Simulation summary

[LAK] HfZrS3Se (space group #8): theoretical direct gap E_g,dir = 1.081 eV
[optB88-vdW] K2NiF4-type barium orthoplumbate(001) slab, 19.9 Å thick: theoretical direct gap E_g,dir = 1.379 eV
[hybrid DFT (HSE06)] GeSb2Se2Te2 (space group #160), atomically thin sheet, 1-layer: theoretical direct gap E_g,dir = 0.489 eV
[HSE06@PBE] GeSiO4(010) slab (space group #14), 4.3 Å thick: theoretical direct gap E_g,dir = 4.983 eV
[HSEsol] mohite (dicopper tin trisulfide), (010) facet, 5.8 Å thick: theoretical direct gap E_g,dir = 1.148 eV
[HSE06@PBE] Mg2ZnCl6 (space group C2/m), sheet, 2 layers: theoretical direct gap E_g,dir = 6.273 eV
[HSE06@PBE] MgZnSe2(11-20) slab (space group #156), 6.1 Å thick: theoretical direct gap E_g,dir = 3.465 eV
[r2SCAN+rVV10] Sb2S2BrI (space group #31): theoretical direct gap E_g,dir = 2.014 eV
[r2SCAN+D4] Sb2SeTe2 (space group #160), atomically thin sheet, 2 monolayers: theoretical direct gap E_g,dir = 0.551 eV; vs lab value: bulk Sb2SeTe2 (alloy, R-3m): band gap = 0.42 eV (98 K, FTIR)
[PBE+D3(BJ)+SOC] antifluorite lithium telluride(111) slab, 14.9 Å thick: theoretical direct gap E_g,dir = 2.788 eV
[HSE06@PBE] InGa4P5 (space group #44): theoretical direct gap E_g,dir = 1.985 eV
[DFT (PBEsol)] hexagonal perovskite cesium magnesium chloride(11-20) slab, 14.9 Å thick: theoretical direct gap E_g,dir = 4.900 eV; vs lab value: bulk CsMgCl3 (P63/mmc): band gap = 8.5 eV
[HSE03] HfTiS4 (space group #10): theoretical direct gap E_g,dir = 1.053 eV
[DFT (r2SCAN)] NaLaOSe(11-20) slab (space group #160), 6.0 Å thick: theoretical direct gap E_g,dir = 2.253 eV
[DFT (r2SCAN)] BiSb (bismuth antimonide) (space group #11), (010) facet, 11.2 Å thick: theoretical direct gap E_g,dir = 0.238 eV
[hybrid DFT (HSE06)] Ba3Sc2O6 (space group #139): theoretical direct gap E_g,dir = 3.509 eV
[HSE06@PBE] GaAlSb2 (space group Pmc21), (010) surface, 22.5 Å film: theoretical direct gap E_g,dir = 1.215 eV
[HSE06@PBE] In2Si2O7 (indium disilicate) (space group #12): theoretical direct gap E_g,dir = 4.503 eV
[HSE06@PBE] alpha-PbO2-type GeO2 (space group Pbcn): theoretical direct gap E_g,dir = 3.754 eV; vs lab value: GeO2 (rutile, P42/mnm): optical gap = 5.35 eV (direct-allowed transition)
[PBE0@PBE] K2S3 (potassium trisulfide) (space group #36): theoretical direct gap E_g,dir = 3.083 eV
[rev-vdW-DF2] BP (boron phosphide) (space group #194), atomically thin sheet, 2 monolayers: theoretical direct gap E_g,dir = 0.446 eV; vs lab value: BP (F-43m): smallest direct gap = 4.25 eV (film, photo- and electroreflectance)
[HSE06@PBE] hexagonal lithium peroxide (space group #194): theoretical direct gap E_g,dir = 4.226 eV; vs lab value: optical gap = 3.0 eV (powder, 295 K, UV/Vis diffuse reflectance)
[RPBE] GaBP2(11-20) slab (space group #156), 5.2 Å thick (remark: doubtful: the gap is so narrow that the bands may be crossed or inverted): theoretical direct gap E_g,dir = 0.397 eV
[vdW-DF-cx] γ-GaSe (space group R3m), sheet, 2 layers: theoretical direct gap E_g,dir = 1.715 eV; vs lab value: GaSe (R3m): band gap = 3.5 eV (film, doped, 1 layer, 77 K, Scanning tunnelling spectroscopy)
[HSE06@PBE] Ga2O3, (100) film, about 12 Å thick, with Al for the outermost Ga: theoretical direct gap E_g,dir = 4.331 eV
[revPBE+D3(BJ)] Mg2SnBr6 (space group #12), atomically thin sheet, 1-layer: theoretical direct gap E_g,dir = 3.333 eV
[optB88-vdW] ScSbSeTe2 (space group #160) (remark: doubtful: the gap is so narrow that the bands may be crossed or inverted): theoretical direct gap E_g,dir = 0.384 eV
[DFT (r2SCAN)] In3Al2As5 (space group #160): theoretical direct gap E_g,dir = 0.721 eV
[HSE03] SnO2 (tin dioxide) (space group #61), (010) facet, 14.5 Å thick: theoretical direct gap E_g,dir = 2.877 eV; vs lab value: bulk SnO2 (P42/mnm): band gap = 3.6 eV (bulk)
[PBE0@PBE] diaspore (HAlO2) (space group #62), (010) facet, 4.3 Å thick: theoretical direct gap E_g,dir = 6.532 eV
[HSE06@PBE] In2Ga2AlP5(010) slab (space group #8), 4.0 Å thick: theoretical direct gap E_g,dir = 2.787 eV
[PBE+D3] Na2BrCl(110) slab (space group #123), 8.7 Å thick: theoretical direct gap E_g,dir = 4.679 eV